First-principles data

formula & space group & system & measured & theory & remark & result \\
\hline
ScMnSi & P4/nmm & (100) surface, t_film = 9.4 Å & - & GGA-PBEsol & - & net magnetic moment 0.6 μB per atom \\
Ruddlesden–Popper Sr4Ti3O10 & - & Zr atom occupying a Sr lattice site (Zr_Sr) (9-fold site), 25% Zr doping & Sr4Ti3O10 (I4/mmm): band gap 3.39 eV (film, 49.3 nm, in the basal plane, ellipsometry and reflectivity) & rev-vdW-DF2+U & doubtful: a missing or small moment may come from starting with too little spin, or none & calculated widest gap near the Fermi level 2.585 eV \\
MgScZn3 & P2_1/m & - & - & r²SCAN & - & lattice constant a 3.172 Å; lattice constant b 4.342 Å; lattice constant c 12.70 Å \\
MnPt7Si2 & I4/mmm & - & - & HSE & not the ground state & net magnetic moment 0.5 μB per atom \\
Pd12Sn3Bi & P4/mmm & neutral Pd vacancy (V_Pd) (site 1 of 5), calculated in a cell of 32 atoms & - & r²SCAN & - & mean outward shift of the defect site's first shell of neighbours -0.035 Å; largest shift of a host atom 0.061 Å \\
ZnN2O6 & Pa-3 & Ge atom occupying a N lattice site (Ge_N), 1 out of 8 & - & MACE-MPA-0 (machine-learned potential) & - & substitution energy -1.5 eV \\
SrCa3Ge2 & Pmc2_1 & - & - & r²SCAN+rVV10 & - & volume 29 Å³ per atom \\
La5GaSe4 & I4/m & - & - & GGA-PBEsol & - & lowest optical phonon at the zone centre (negative if imaginary) 71.66 cm⁻¹ \\